* monoclinic ZrTiPd$_2$Si$_4$ (Pm), under biaxial strain of -0.75% in the (001) plane: PET-OMat-S (machine-learned potential) mean atomic volume 15.6 A^3/atom
* triclinic NCl (P$\bar{1}$): r²SCAN+rVV10 mean atomic volume 22.4 A^3/atom
* monoclinic WTlOCl$_4$ (C2/m): rev-vdW-DF2 (remark: doubtful: the cells may be in different spin or electronic states, so their differences needn't come from the stated change) mean atomic volume 23.1 A^3/atom
* monoclinic Cr$_3$WB$_4$ (Pc): PET-OMAD-S (machine-learned potential) mean atomic volume 8.8 A^3/atom
* Ba5CuZn4 (P4/mmm): PET-MAD-S 1.6 (machine-learned potential) mean atomic volume 32.9 A^3/atom
* monoclinic Cd$_5$Se$_3$Te$_2$ (C2/m), at 1.5 GPa: r2SCAN meta-GGA mean atomic volume 24.6 A^3/atom
* orthorhombic HRhS$_2$ (Pmn2$_1$), under biaxial strain of +0.8% in the (010) plane: rev-vdW-DF2 mean atomic volume 16.0 A^3/atom
* monoclinic Nb$_2$Se$_3$ (P2$_1$/m), under biaxial strain of +1.2% in the (100) plane: HSE06 hybrid DFT mean atomic volume 20.5 A^3/atom [measured: unstrained Nb2Se3 (P21/m): volume = 20.02 Å³/atom (diffraction)]
* LaYO3 (P-6m2), +0.8% biaxial strain in the (0001) plane: MACE-MPA-0+D3(BJ) (machine-learned potential) mean atomic volume 20.9 A^3/atom
* monoclinic Zn$_3$Hg$_5$Se$_4$Te$_4$ (Cm): PET-OMat-S (machine-learned potential) mean atomic volume 31.0 A^3/atom
* Y2Pd5Si2 (P4/mmm): rev-vdW-DF2 mean atomic volume 17.0 A^3/atom
* orthorhombic SnSiO$_3$ (Cmcm): vdW-DF (remark: doubtful: it relaxed to a cell whose proportions differ from the given one's by over 8%) mean atomic volume 12.1 A^3/atom